Relaxed structures from a DFT study of Be on Ga's site in Ga2O3 (R-3c)

They can include metastable forms and reference structures, such as a clean host or a free molecule. Learned potentials proposed many of the starting structures, and made any amorphous part.

A periodic cell (BeGa31O48, charge -1), relaxed in r2SCAN with forces of up to 0.26 eV/Å left:
80
Lattice="-4.9855 -8.6352 0 -9.971 0 0 -4.9855 -2.8784 -8.9624" pbc="T T T"
Ga -9.954 -8.664 -8.649
Ga -14.954 -8.637 -8.65
Ga -12.495 -4.316 -8.647
Ga -7.456 -4.292 -8.648
O -9.054 -10.188 -7.864
O -14.264 -4.329 -7.861
O -6.587 -2.75 -7.861
O -13.944 -10.08 -7.839
O -16.708 -8.787 -7.839
O -11.698 -8.756 -7.844
O -9.21 -7.078 -7.832
O -14.209 -7.038 -7.838
O -11.492 -5.753 -7.833
O -6.504 -5.757 -7.844
O -9.201 -4.439 -7.831
O -11.703 -2.759 -7.842
Be -4.981 -2.876 -7.556
Ga -12.477 -7.201 -7.003
Ga -7.463 -7.211 -7.002
Ga -9.965 -2.864 -7.004
Ga -17.531 -10.144 -6.421
Ga -12.363 -10.115 -6.422
Ga -9.968 -5.759 -6.422
Ga -14.968 -5.652 -6.422
O -15.725 -10.21 -5.611
O -13.208 -8.52 -5.612
O -8.238 -8.522 -5.608
O -15.929 -7.183 -5.611
O -10.955 -7.183 -5.59
O -13.223 -5.879 -5.609
O -8.242 -5.903 -5.59
O -10.709 -4.194 -5.59
O -8.445 -2.879 -5.608
O -10.722 -10.149 -5.54
O -5.793 -4.223 -5.532
O -13.394 -2.912 -5.537
Ga -14.953 -8.636 -4.813
Ga -9.974 -8.63 -4.757
Ga -12.452 -4.319 -4.755
Ga -7.483 -4.329 -4.754
Ga -4.986 -2.88 -4.339
Ga -12.47 -7.197 -4.189
Ga -7.469 -7.206 -4.188
Ga -9.966 -2.87 -4.188
O -6.496 -8.649 -3.372
O -14.207 -7.316 -3.371
O -9.205 -7.323 -3.35
O -9.202 -1.304 -3.372
O -11.489 -8.608 -3.326
O -11.707 -5.634 -3.349
O -6.743 -5.649 -3.321
O -8.994 -4.314 -3.35
O -4.005 -4.311 -3.341
O -11.676 -3.014 -3.324
O -6.712 -3.009 -3.34
O -4.233 -1.316 -3.341
Ga -9.968 -5.758 -2.521
Ga -4.989 -5.74 -2.538
Ga -2.502 -1.453 -2.538
Ga -7.459 -1.443 -2.538
Ga -14.954 -8.637 -1.974
Ga -9.962 -8.649 -1.94
Ga -12.475 -4.319 -1.94
Ga -7.469 -4.308 -1.939
O -13.217 -8.768 -1.138
O -8.222 -8.759 -1.103
O -10.715 -7.076 -1.107
O -5.739 -7.07 -1.137
O -13.439 -5.77 -1.102
O -8.458 -5.746 -1.104
O -10.734 -4.457 -1.107
O -5.739 -4.452 -1.101
O -3.245 -2.75 -1.101
O -8.245 -2.748 -1.102
O -10.95 -1.439 -1.136
O -5.967 -1.439 -1.101
Ga -12.459 -7.215 -0.288
Ga -7.462 -7.187 -0.288
Ga -9.986 -2.873 -0.289
Ga -4.983 -2.879 -0.289

A periodic cell (BeGa31O48, charge +1), relaxed in r2SCAN with forces of up to 0.20 eV/Å left:
80
Lattice="-4.9855 -8.6352 0 -9.971 0 0 -4.9855 -2.8784 -8.9624" pbc="T T T"
Ga -14.937 -8.646 -8.655
Ga -9.975 -8.589 -8.691
Ga -12.396 -4.251 -8.651
Ga -7.422 -4.256 -8.641
O -9.034 -10.031 -7.859
O -16.687 -8.718 -7.882
O -11.709 -8.729 -7.856
O -9.188 -7.035 -7.856
O -11.641 -2.684 -7.893
O -6.602 -2.693 -7.859
O -13.946 -10.076 -7.844
O -14.224 -6.964 -7.838
O -11.492 -5.719 -7.825
O -6.4 -5.678 -7.818
O -9.171 -4.433 -7.846
Be -5.125 -2.432 -7.231
O -13.981 -3.817 -7.139
Ga -12.481 -7.189 -7.019
Ga -7.453 -7.166 -7.011
Ga -9.94 -2.88 -7.011
Ga -17.446 -10.047 -6.55
Ga -12.427 -10.105 -6.433
Ga -9.966 -5.786 -6.434
Ga -15.007 -5.704 -6.301
O -13.374 -3.162 -5.919
O -10.629 -10.283 -5.711
O -15.751 -10.226 -5.621
O -8.226 -8.557 -5.621
O -13.225 -8.547 -5.615
O -15.952 -7.222 -5.59
O -10.953 -7.232 -5.611
O -13.233 -5.935 -5.601
O -8.25 -5.934 -5.591
O -10.706 -4.22 -5.604
O -8.461 -2.883 -5.594
O -5.841 -4.273 -5.433
Ga -14.965 -8.668 -4.786
Ga -9.962 -8.689 -4.813
Ga -12.406 -4.443 -4.744
Ga -7.555 -4.363 -4.727
Ga -12.47 -7.264 -4.198
Ga -7.483 -7.236 -4.173
Ga -5.113 -2.952 -4.235
Ga -9.985 -2.88 -4.197
O -11.482 -8.688 -3.381
O -6.506 -8.677 -3.355
O -9.223 -7.372 -3.366
O -14.208 -7.349 -3.366
O -11.72 -5.685 -3.366
O -4.01 -4.324 -3.408
O -11.742 -3.028 -3.415
O -4.236 -1.401 -3.446
O -6.785 -5.669 -3.294
O -9.028 -4.317 -3.324
O -6.791 -3.01 -3.305
O -9.234 -1.326 -3.344
Ga -5.015 -5.766 -2.565
Ga -9.98 -5.8 -2.54
Ga -2.526 -1.466 -2.55
Ga -7.503 -1.436 -2.513
Ga -9.967 -8.65 -1.964
Ga -12.508 -4.328 -1.977
Ga -14.976 -8.631 -1.949
Ga -7.488 -4.306 -1.901
O -13.468 -5.752 -1.153
O -10.779 -4.502 -1.153
O -13.242 -8.777 -1.073
O -8.218 -8.775 -1.133
O -10.726 -7.083 -1.141
O -5.746 -7.056 -1.139
O -8.484 -5.737 -1.09
O -5.735 -4.415 -1.123
O -3.213 -2.746 -1.125
O -10.91 -1.452 -1.083
O -5.958 -1.438 -1.127
O -8.273 -2.706 -1.005
Ga -10.05 -2.993 -0.383
Ga -12.474 -7.164 -0.344
Ga -7.464 -7.182 -0.305
Ga -4.949 -2.852 -0.302

A periodic cell (BeGa31O48, charge +3), relaxed in r2SCAN with forces of up to 0.39 eV/Å left:
80
Lattice="-4.9855 -8.6352 0 -9.971 0 0 -4.9855 -2.8784 -8.9624" pbc="T T T"
Ga -12.23 -4.293 -8.802
Ga -14.927 -8.643 -8.682
Ga -10.061 -8.616 -8.727
Ga -7.449 -4.316 -8.667
O -16.692 -8.748 -7.881
O -9.225 -7.121 -7.861
O -14.221 -6.975 -7.86
O -11.475 -5.742 -7.865
O -9.187 -4.499 -7.863
O -11.629 -2.74 -7.873
O -13.979 -10.071 -7.835
O -11.727 -8.759 -7.826
O -6.406 -5.726 -7.834
O -6.752 -2.772 -7.788
O -8.914 -10.233 -7.737
O -14.114 -2.909 -7.162
Ga -12.476 -7.16 -7.039
Ga -7.497 -7.177 -7.038
Ga -9.911 -2.931 -7.021
Be -5.743 -2.917 -6.636
Ga -12.56 -10.004 -6.405
Ga -17.248 -9.949 -6.437
Ga -9.97 -5.785 -6.431
Ga -15.05 -5.85 -6.323
O -13.404 -2.825 -5.796
O -13.268 -5.809 -5.707
O -10.808 -10.284 -5.592
O -15.637 -10.212 -5.587
O -8.244 -8.536 -5.634
O -13.262 -8.445 -5.599
O -15.978 -7.268 -5.583
O -10.979 -7.211 -5.616
O -8.229 -5.913 -5.627
O -10.723 -4.211 -5.617
O -5.762 -4.182 -5.634
O -8.459 -2.894 -5.592
Ga -9.985 -8.684 -4.833
Ga -12.417 -4.403 -4.767
Ga -14.951 -8.648 -4.704
Ga -7.528 -4.358 -4.747
Ga -12.45 -7.246 -4.182
Ga -7.496 -7.239 -4.177
Ga -9.965 -2.898 -4.186
Ga -5.066 -2.899 -4.117
O -11.475 -8.679 -3.379
O -9.226 -7.363 -3.394
O -11.737 -5.667 -3.372
O -6.738 -5.655 -3.377
O -4.016 -4.337 -3.422
O -11.744 -3.025 -3.439
O -4.203 -1.358 -3.435
O -6.49 -8.658 -3.333
O -14.184 -7.337 -3.338
O -9.013 -4.334 -3.335
O -6.774 -3.055 -3.338
O -9.222 -1.327 -3.327
Ga -9.973 -5.804 -2.565
Ga -5.016 -5.787 -2.556
Ga -7.484 -1.456 -2.574
Ga -2.486 -1.47 -2.543
Ga -9.923 -8.659 -2.002
Ga -12.503 -4.373 -1.971
Ga -14.949 -8.653 -1.905
Ga -7.494 -4.334 -1.926
O -10.676 -7.104 -1.155
O -10.766 -4.527 -1.163
O -5.735 -4.454 -1.154
O -5.895 -1.49 -1.203
O -13.201 -8.797 -1.052
O -8.208 -8.805 -1.129
O -5.742 -7.092 -1.077
O -13.472 -5.815 -1.077
O -8.458 -5.765 -1.105
O -3.197 -2.791 -1.139
O -10.9 -1.467 -1.069
O -8.244 -2.722 -1.042
Ga -12.371 -7.207 -0.371
Ga -10.024 -3.006 -0.418
Ga -7.492 -7.228 -0.279
Ga -4.916 -2.914 -0.321

A periodic cell (BeGa31O48, atomic moments summing to 0.9 μB), relaxed in r2SCAN with forces of up to 0.28 eV/Å left:
80
Lattice="-4.9855 -8.6352 0 -9.971 0 0 -4.9855 -2.8784 -8.9624" pbc="T T T"
Ga -14.945 -8.649 -8.654
Ga -9.963 -8.63 -8.66
Ga -12.488 -4.277 -8.628
Ga -7.437 -4.269 -8.64
O -16.692 -8.752 -7.858
O -11.709 -8.737 -7.855
O -11.684 -2.724 -7.851
O -6.613 -2.716 -7.853
O -13.949 -10.08 -7.842
O -9.033 -10.102 -7.846
O -9.197 -7.055 -7.844
O -14.219 -6.999 -7.85
O -11.496 -5.73 -7.83
O -6.45 -5.72 -7.844
O -9.186 -4.435 -7.839
O -14.171 -4.12 -7.564
Be -5.06 -2.641 -7.282
Ga -12.478 -7.191 -7.016
Ga -7.454 -7.186 -7.006
Ga -9.955 -2.874 -7.007
Ga -17.484 -10.094 -6.477
Ga -12.398 -10.108 -6.432
Ga -9.965 -5.775 -6.43
Ga -14.98 -5.656 -6.38
O -10.649 -10.246 -5.68
O -15.731 -10.213 -5.612
O -13.215 -8.533 -5.619
O -8.225 -8.531 -5.612
O -15.934 -7.191 -5.604
O -10.95 -7.215 -5.606
O -13.223 -5.902 -5.607
O -8.242 -5.912 -5.592
O -10.706 -4.207 -5.595
O -13.375 -2.962 -5.614
O -8.452 -2.878 -5.597
O -5.816 -4.238 -5.488
Ga -9.967 -8.676 -4.802
Ga -14.958 -8.644 -4.798
Ga -12.423 -4.382 -4.748
Ga -7.515 -4.342 -4.738
Ga -5.035 -2.929 -4.285
Ga -12.466 -7.232 -4.199
Ga -7.474 -7.218 -4.18
Ga -9.971 -2.871 -4.192
O -11.478 -8.661 -3.376
O -6.498 -8.663 -3.359
O -9.213 -7.353 -3.361
O -14.203 -7.333 -3.37
O -11.71 -5.662 -3.36
O -4.007 -4.329 -3.366
O -11.702 -3.02 -3.358
O -4.23 -1.364 -3.402
O -9.215 -1.314 -3.353
O -6.762 -5.656 -3.307
O -9.009 -4.314 -3.333
O -6.745 -3.004 -3.322
Ga -9.97 -5.787 -2.535
Ga -5.005 -5.759 -2.544
Ga -2.51 -1.459 -2.536
Ga -7.478 -1.437 -2.519
Ga -9.964 -8.654 -1.959
Ga -14.96 -8.633 -1.955
Ga -12.5 -4.33 -1.957
Ga -7.479 -4.305 -1.917
O -13.224 -8.769 -1.113
O -8.217 -8.77 -1.124
O -10.723 -7.087 -1.125
O -5.741 -7.064 -1.135
O -13.456 -5.764 -1.121
O -8.471 -5.745 -1.099
O -10.764 -4.497 -1.138
O -5.739 -4.433 -1.108
O -3.231 -2.748 -1.115
O -10.916 -1.448 -1.091
O -5.967 -1.434 -1.115
O -8.271 -2.726 -1.043
Ga -10.034 -2.967 -0.353
Ga -12.468 -7.191 -0.306
Ga -7.461 -7.187 -0.295
Ga -4.975 -2.858 -0.293

A periodic cell (BeGa31O48, charge +2, atomic moments summing to 0.9 μB), relaxed in r2SCAN with forces of up to 0.23 eV/Å left:
80
Lattice="-4.9855 -8.6352 0 -9.971 0 0 -4.9855 -2.8784 -8.9624" pbc="T T T"
Ga -12.318 -4.275 -8.755
Ga -14.943 -8.65 -8.668
Ga -9.976 -8.582 -8.701
Ga -7.422 -4.247 -8.644
O -13.96 -10.074 -7.852
O -9.046 -10.021 -7.853
O -16.693 -8.731 -7.883
O -11.707 -8.734 -7.861
O -14.21 -6.97 -7.858
O -9.192 -7.028 -7.866
O -9.177 -4.426 -7.853
O -11.701 -2.723 -7.871
O -11.492 -5.72 -7.844
O -6.386 -5.664 -7.8
O -6.618 -2.686 -7.849
Be -5.164 -2.364 -7.22
Ga -12.464 -7.19 -7.032
Ga -7.465 -7.172 -7.034
Ga -9.963 -2.878 -7.022
O -14.162 -3.708 -6.917
Ga -17.463 -10.04 -6.536
Ga -12.453 -10.091 -6.441
Ga -9.97 -5.78 -6.444
Ga -14.981 -5.813 -6.331
O -13.427 -3.101 -5.791
O -10.66 -10.308 -5.685
O -15.762 -10.23 -5.629
O -13.23 -8.535 -5.623
O -8.245 -8.545 -5.63
O -15.963 -7.253 -5.607
O -10.955 -7.227 -5.624
O -13.226 -5.92 -5.62
O -8.244 -5.918 -5.608
O -10.713 -4.218 -5.606
O -8.472 -2.874 -5.608
O -5.814 -4.382 -5.34
Ga -14.964 -8.679 -4.787
Ga -9.974 -8.683 -4.819
Ga -12.402 -4.439 -4.735
Ga -7.631 -4.336 -4.734
Ga -12.466 -7.256 -4.207
Ga -7.488 -7.248 -4.204
Ga -10.008 -2.873 -4.201
Ga -5.068 -2.909 -4.176
O -11.474 -8.677 -3.394
O -6.501 -8.666 -3.362
O -9.214 -7.353 -3.375
O -14.201 -7.345 -3.377
O -11.718 -5.68 -3.366
O -6.731 -5.648 -3.366
O -4.003 -4.319 -3.391
O -11.741 -3.023 -3.403
O -4.221 -1.363 -3.427
O -9.238 -1.323 -3.358
O -9.028 -4.306 -3.324
O -6.787 -3.012 -3.339
Ga -4.978 -5.77 -2.551
Ga -7.503 -1.424 -2.56
Ga -9.978 -5.797 -2.542
Ga -2.506 -1.454 -2.54
Ga -14.972 -8.625 -1.953
Ga -9.95 -8.634 -1.975
Ga -12.493 -4.325 -1.968
Ga -7.479 -4.286 -1.906
O -5.749 -7.047 -1.154
O -5.931 -1.45 -1.165
O -13.232 -8.779 -1.084
O -8.211 -8.769 -1.135
O -10.726 -7.088 -1.133
O -13.46 -5.749 -1.147
O -8.464 -5.735 -1.121
O -10.765 -4.501 -1.147
O -5.729 -4.413 -1.14
O -3.193 -2.742 -1.119
O -10.9 -1.441 -1.076
O -8.264 -2.699 -1.03
Ga -10.04 -2.98 -0.393
Ga -12.478 -7.167 -0.336
Ga -7.467 -7.18 -0.312
Ga -4.924 -2.858 -0.312

A periodic cell (BeGa31O48, atomic moments summing to 0.9 μB), relaxed in r2SCAN with forces of up to 0.16 eV/Å left:
80
Lattice="-4.9855 -8.6352 0 -9.971 0 0 -4.9855 -2.8784 -8.9624" pbc="T T T"
Ga -14.965 -8.651 -8.637
Ga -9.97 -8.673 -8.634
Ga -12.497 -4.334 -8.64
Ga -7.475 -4.315 -8.637
O -9.088 -10.21 -7.831
O -13.955 -10.099 -7.831
O -16.721 -8.806 -7.826
O -11.708 -8.783 -7.821
O -14.217 -7.052 -7.828
O -9.221 -7.095 -7.814
O -11.502 -5.768 -7.818
O -6.506 -5.763 -7.82
O -9.214 -4.454 -7.816
O -14.269 -4.34 -7.849
O -11.723 -2.772 -7.827
O -6.592 -2.778 -7.838
Be -5 -2.905 -7.672
Ga -12.483 -7.215 -6.996
Ga -7.473 -7.222 -6.997
Ga -9.979 -2.882 -6.992
Ga -17.531 -10.156 -6.416
Ga -12.393 -10.129 -6.426
Ga -9.978 -5.771 -6.41
Ga -14.969 -5.679 -6.429
O -15.733 -10.225 -5.602
O -13.215 -8.532 -5.601
O -8.244 -8.538 -5.603
O -15.935 -7.191 -5.601
O -10.965 -7.2 -5.573
O -13.234 -5.885 -5.599
O -8.246 -5.913 -5.574
O -10.722 -4.208 -5.573
O -8.452 -2.893 -5.598
O -10.772 -10.164 -5.454
O -5.785 -4.247 -5.474
O -13.404 -2.906 -5.476
Ga -14.963 -8.653 -4.802
Ga -9.955 -8.616 -4.732
Ga -12.45 -4.348 -4.726
Ga -7.52 -4.334 -4.728
Ga -12.484 -7.217 -4.175
Ga -7.467 -7.215 -4.177
Ga -9.982 -2.882 -4.172
Ga -4.987 -2.902 -4.242
O -6.503 -8.662 -3.364
O -14.216 -7.332 -3.36
O -9.208 -1.319 -3.361
O -11.493 -8.634 -3.318
O -9.205 -7.336 -3.335
O -11.72 -5.655 -3.332
O -6.739 -5.655 -3.318
O -9.005 -4.326 -3.332
O -4.01 -4.336 -3.313
O -11.687 -3.032 -3.304
O -6.724 -3.029 -3.32
O -4.234 -1.326 -3.322
Ga -9.98 -5.771 -2.509
Ga -4.993 -5.766 -2.512
Ga -7.474 -1.463 -2.52
Ga -2.498 -1.466 -2.519
Ga -14.961 -8.653 -1.974
Ga -9.967 -8.663 -1.911
Ga -12.485 -4.334 -1.908
Ga -7.481 -4.321 -1.912
O -13.228 -8.775 -1.121
O -8.227 -8.779 -1.089
O -10.721 -7.091 -1.097
O -5.751 -7.091 -1.12
O -13.452 -5.79 -1.078
O -8.466 -5.763 -1.095
O -10.743 -4.473 -1.09
O -5.749 -4.471 -1.085
O -8.253 -2.758 -1.088
O -3.255 -2.764 -1.082
O -5.976 -1.456 -1.09
O -10.954 -1.449 -1.119
Ga -12.458 -7.227 -0.281
Ga -7.479 -7.203 -0.283
Ga -9.995 -2.891 -0.286
Ga -4.994 -2.898 -0.27

A periodic cell (BeGa31O48, atomic moments summing to 0.9 μB), relaxed in r2SCAN with forces of up to 0.38 eV/Å left:
80
Lattice="-4.9855 -8.6352 0 -9.971 0 0 -4.9855 -2.8784 -8.9624" pbc="T T T"
Ga -9.987 -8.678 -8.652
Ga -14.952 -8.622 -8.675
Ga -12.519 -4.317 -8.66
Ga -7.491 -4.315 -8.68
O -13.981 -10.085 -7.879
O -16.733 -8.812 -7.872
O -11.735 -8.763 -7.866
O -14.211 -7.042 -7.863
O -6.518 -5.768 -7.871
O -11.506 -5.747 -7.858
O -14.278 -4.375 -7.878
O -9.234 -4.441 -7.859
O -6.672 -2.771 -7.863
O -11.757 -2.734 -7.861
O -9.232 -7.09 -7.85
O -9.252 -10.205 -7.636
Be -5.112 -3.032 -7.411
Ga -12.482 -7.191 -7.024
Ga -7.477 -7.216 -7.034
Ga -9.991 -2.867 -7.023
Ga -12.437 -10.1 -6.498
Ga -17.529 -10.15 -6.409
Ga -9.966 -5.75 -6.448
Ga -14.964 -5.677 -6.444
O -15.722 -10.213 -5.627
O -10.724 -10.093 -5.583
O -13.214 -8.52 -5.633
O -8.223 -8.511 -5.628
O -15.926 -7.184 -5.638
O -10.952 -7.174 -5.609
O -13.225 -5.884 -5.622
O -8.227 -5.887 -5.623
O -10.708 -4.189 -5.612
O -5.753 -4.135 -5.65
O -8.446 -2.866 -5.634
O -13.375 -2.915 -5.504
Ga -14.955 -8.637 -4.82
Ga -9.926 -8.557 -4.758
Ga -12.431 -4.339 -4.755
Ga -7.454 -4.305 -4.812
Ga -4.928 -2.905 -4.308
Ga -12.476 -7.199 -4.216
Ga -7.444 -7.182 -4.218
Ga -9.956 -2.868 -4.204
O -11.487 -8.632 -3.374
O -6.49 -8.639 -3.392
O -14.201 -7.322 -3.378
O -9.185 -7.315 -3.379
O -11.703 -5.647 -3.354
O -6.714 -5.618 -3.383
O -8.973 -4.308 -3.378
O -6.686 -2.986 -3.41
O -9.197 -1.3 -3.376
O -4.225 -1.306 -3.379
O -3.994 -4.34 -3.342
O -11.664 -3.026 -3.331
Ga -9.952 -5.749 -2.552
Ga -7.459 -1.454 -2.552
Ga -2.487 -1.458 -2.565
Ga -4.992 -5.757 -2.543
Ga -9.952 -8.67 -1.966
Ga -14.958 -8.638 -1.982
Ga -7.471 -4.31 -1.976
Ga -12.478 -4.33 -1.942
O -10.684 -7.083 -1.154
O -10.958 -1.44 -1.152
O -8.227 -8.776 -1.138
O -13.235 -8.734 -1.107
O -5.744 -7.071 -1.138
O -13.451 -5.799 -1.071
O -8.453 -5.748 -1.142
O -10.734 -4.471 -1.122
O -5.748 -4.459 -1.134
O -3.264 -2.761 -1.128
O -8.244 -2.739 -1.141
O -5.984 -1.435 -1.129
Ga -12.379 -7.205 -0.353
Ga -7.483 -7.203 -0.329
Ga -9.993 -2.875 -0.315
Ga -5.006 -2.888 -0.313

A periodic cell (BeGa31O48, charge +3), relaxed in r2SCAN with forces of up to 0.35 eV/Å left:
80
Lattice="-4.9855 -8.6352 0 -9.971 0 0 -4.9855 -2.8784 -8.9624" pbc="T T T"
Ga -12.25 -4.305 -8.839
Ga -14.947 -8.679 -8.689
Ga -9.968 -8.599 -8.721
Ga -7.401 -4.251 -8.614
O -16.706 -8.752 -7.893
O -11.694 -8.749 -7.865
O -14.175 -7.013 -7.892
O -9.198 -7.042 -7.871
O -11.471 -5.725 -7.875
O -9.176 -4.431 -7.855
O -11.749 -2.766 -7.86
O -13.983 -10.084 -7.837
O -9.061 -10.051 -7.819
O -6.36 -5.71 -7.816
O -6.646 -2.666 -7.817
Be -10.261 -10.819 -7.14
Ga -12.41 -7.195 -7.055
Ga -7.488 -7.183 -7.047
Ga -9.988 -2.895 -7.02
O -14.451 -3.604 -6.561
Ga -17.462 -10.012 -6.546
Ga -9.957 -5.762 -6.452
Ga -12.514 -10.081 -6.418
Ga -14.951 -6.034 -6.395
O -13.219 -5.909 -5.674
O -5.451 -4.265 -5.651
O -15.775 -10.252 -5.632
O -10.713 -10.239 -5.634
O -13.255 -8.52 -5.618
O -8.252 -8.525 -5.629
O -15.981 -7.313 -5.6
O -10.954 -7.2 -5.632
O -8.204 -5.886 -5.636
O -10.727 -4.226 -5.6
O -13.467 -3.019 -5.646
O -8.471 -2.902 -5.595
Ga -14.976 -8.721 -4.752
Ga -9.979 -8.642 -4.817
Ga -12.408 -4.461 -4.719
Ga -7.648 -4.341 -4.685
Ga -12.476 -7.272 -4.214
Ga -7.478 -7.243 -4.188
Ga -10.029 -2.898 -4.201
Ga -5.027 -2.838 -4.049
O -6.713 -5.608 -3.454
O -11.471 -8.673 -3.394
O -14.203 -7.353 -3.378
O -9.212 -7.341 -3.383
O -11.737 -5.693 -3.369
O -4.017 -4.324 -3.379
O -11.749 -3.037 -3.393
O -6.772 -3.039 -3.391
O -9.247 -1.345 -3.367
O -4.195 -1.313 -3.387
O -6.495 -8.669 -3.347
O -9.033 -4.312 -3.312
Ga -4.996 -5.783 -2.57
Ga -7.509 -1.431 -2.609
Ga -9.988 -5.803 -2.55
Ga -2.478 -1.46 -2.511
Ga -9.921 -8.634 -1.97
Ga -12.5 -4.343 -1.956
Ga -14.965 -8.626 -1.939
Ga -7.478 -4.326 -1.897
O -5.75 -7.048 -1.16
O -10.76 -4.524 -1.156
O -5.725 -4.426 -1.155
O -5.903 -1.482 -1.207
O -13.216 -8.802 -1.099
O -8.193 -8.78 -1.115
O -10.722 -7.107 -1.133
O -13.463 -5.774 -1.14
O -8.464 -5.764 -1.126
O -3.174 -2.756 -1.113
O -8.245 -2.716 -1.067
O -10.887 -1.443 -1.056
Ga -10.024 -2.995 -0.426
Ga -12.473 -7.194 -0.35
Ga -7.464 -7.193 -0.299
Ga -4.891 -2.884 -0.313

A periodic cell (BeGa75O114, charge -1), relaxed in r2SCAN with forces of up to 0.14 eV/Å left:
190
Lattice="7.4783 10.0743 4.4812 12.4638 -1.4392 -4.4812 -4.9855 11.5135 -4.4812" pbc="T T T"
O 8.171 8.62 -7.879
O 5.871 10.201 -7.88
O 8.391 11.402 -7.88
Be 7.479 10.075 -7.602
Ga 7.464 7.303 -6.43
Ga 9.886 11.447 -6.43
Ga 5.086 11.472 -6.43
O 9.211 4.448 -5.612
O 6.5 5.773 -5.618
O 11.483 5.754 -5.608
O 4.214 7.057 -5.6
O 9.213 7.074 -5.622
O 1.734 8.766 -5.608
O 11.723 8.756 -5.6
O 4.012 10.072 -5.621
O 1.739 11.386 -5.612
O 11.692 11.377 -5.618
O 4.243 13.071 -5.618
O 9.209 13.076 -5.622
O 6.497 14.409 -5.6
O 11.484 14.388 -5.612
O 9.218 15.702 -5.608
O 6.673 8.73 -5.54
O 9.044 10.048 -5.542
O 6.718 11.443 -5.543
Ga 7.47 4.327 -4.795
Ga 12.457 4.308 -4.78
Ga -0.006 8.646 -4.78
Ga 4.98 8.629 -4.765
Ga 9.979 8.634 -4.766
Ga 12.459 12.941 -4.795
Ga 2.505 12.954 -4.795
Ga 7.475 12.96 -4.766
Ga 9.983 17.269 -4.78
Ga 7.478 10.074 -4.357
Ga 12.475 1.41 -4.179
Ga 4.986 5.755 -4.196
Ga 9.967 5.756 -4.197
Ga -2.524 10.08 -4.178
Ga 2.494 10.078 -4.197
Ga 12.465 10.076 -4.196
Ga 4.983 14.392 -4.196
Ga 9.973 14.389 -4.197
Ga 12.484 18.734 -4.178
O 8.493 -0.012 -3.374
O 10.735 1.311 -3.376
O 8.239 3.008 -3.371
O 13.218 2.994 -3.368
O 5.965 4.313 -3.371
O 10.948 4.315 -3.368
O 3.246 5.623 -3.363
O 8.231 5.629 -3.37
O 13.22 5.623 -3.363
O 0.752 7.327 -3.363
O 10.733 7.315 -3.366
O -1.524 8.644 -3.368
O 3.461 8.635 -3.366
O 8.462 8.642 -3.357
O 13.45 8.635 -3.363
O 0.755 9.949 -3.367
O 5.746 9.939 -3.356
O -1.74 11.636 -3.376
O 3.252 11.645 -3.37
O 8.227 11.642 -3.357
O 13.225 11.645 -3.371
O 0.978 12.949 -3.371
O 10.952 12.949 -3.37
O -1.764 14.239 -3.374
O 3.245 14.266 -3.371
O 8.24 14.273 -3.366
O 13.218 14.266 -3.371
O 5.739 15.965 -3.363
O 10.731 15.959 -3.367
O 15.706 15.996 -3.374
O 8.462 17.273 -3.363
O 13.439 17.276 -3.376
O 10.741 18.586 -3.367
O 5.717 7.3 -3.327
O 10.761 9.937 -3.328
O 5.956 12.986 -3.328
Ga 7.477 7.213 -2.558
Ga 5.001 11.506 -2.557
Ga 9.956 11.504 -2.558
Ga 4.989 2.873 -2.542
Ga 9.972 2.868 -2.534
Ga 14.954 2.857 -2.539
Ga -2.51 7.209 -2.539
Ga 2.492 7.194 -2.536
Ga 12.466 7.197 -2.536
Ga -0.009 11.518 -2.534
Ga 14.959 11.519 -2.542
Ga 2.486 15.83 -2.542
Ga 7.476 15.832 -2.536
Ga 12.473 15.837 -2.534
Ga 9.991 20.157 -2.539
Ga 4.988 -0.004 -1.955
Ga 7.48 4.32 -1.959
Ga 12.464 4.318 -1.951
Ga 0 8.634 -1.951
Ga 4.989 8.64 -1.955
Ga 9.964 8.635 -1.955
Ga 2.494 12.95 -1.959
Ga 7.481 12.946 -1.955
Ga 12.461 12.953 -1.959
Ga 17.451 12.957 -1.954
Ga -0.005 17.27 -1.955
Ga 9.97 17.27 -1.951
Ga 2.491 4.314 -1.948
Ga 14.96 8.635 -1.948
Ga 4.983 17.273 -1.948
O 4.228 1.565 -1.13
O 1.51 2.872 -1.12
O 6.498 2.878 -1.129
O -0.757 4.184 -1.129
O 4.227 4.183 -1.124
O 9.211 4.191 -1.125
O 1.732 5.882 -1.122
O 6.724 5.881 -1.124
O 11.712 5.887 -1.121
O 16.697 5.887 -1.129
O 3.999 7.199 -1.118
O 8.993 7.19 -1.124
O 13.981 7.194 -1.122
O 1.735 8.502 -1.121
O 6.721 8.499 -1.116
O 11.707 8.499 -1.119
O 16.699 8.507 -1.12
O 4.223 10.204 -1.124
O 9.221 10.205 -1.116
O 14.205 10.204 -1.124
O 1.517 11.515 -1.125
O 6.493 11.518 -1.116
O 11.486 11.518 -1.124
O 16.472 11.514 -1.13
O 4.224 12.823 -1.124
O 9.218 12.828 -1.124
O 14.2 12.824 -1.129
O 1.736 14.521 -1.13
O 6.728 14.524 -1.119
O 11.706 14.516 -1.125
O 4.002 15.835 -1.124
O 8.987 15.834 -1.121
O 1.734 17.143 -1.13
O 6.721 17.146 -1.122
O 4.224 18.844 -1.12
O 6.495 20.151 -1.129
Ga 2.488 1.427 -0.296
Ga 4.985 5.754 -0.305
Ga 9.973 5.757 -0.297
Ga 2.492 10.073 -0.297
Ga 7.478 10.074 -0.316
Ga 12.465 10.075 -0.305
Ga 17.462 10.077 -0.296
Ga 4.984 14.393 -0.305
Ga 9.97 14.393 -0.298
Ga 2.484 18.719 -0.296
Ga 4.972 2.868 0.291
Ga 2.493 7.191 0.294
Ga 7.478 7.193 0.281
Ga 12.467 7.199 0.295
Ga 4.983 11.515 0.281
Ga 9.974 11.514 0.281
Ga 14.973 11.507 0.292
Ga 2.49 15.848 0.292
Ga 7.474 15.833 0.294
O 5.733 4.439 1.113
O 3.468 5.745 1.115
O 8.456 5.757 1.119
O 5.739 7.06 1.11
O 10.728 7.068 1.121
O 3.25 8.763 1.12
O 8.237 8.763 1.106
O 13.232 8.766 1.115
O 5.963 10.073 1.106
O 10.958 10.075 1.11
O 3.25 11.386 1.119
O 8.234 11.388 1.106
O 13.231 11.381 1.113
O 5.737 13.088 1.11
O 10.728 13.08 1.119
O 3.47 14.403 1.113
O 8.456 14.392 1.12
O 5.734 15.712 1.115
Ga 4.989 8.631 1.941
Ga 9.973 8.64 1.941
Ga 7.473 12.952 1.94
Ga 7.478 10.074 2.501
O 6.498 8.633 3.329
O 9.217 9.946 3.329
O 6.72 11.644 3.329
